Computed values

wurtzite gallium phosphide by HSE06@PBE => computed VBM–CBM gap 2.03 eV [measured: GaP (P63mc): band gap = 2.19 eV (nanostructure, film, 10 K, photoluminescence excitation)]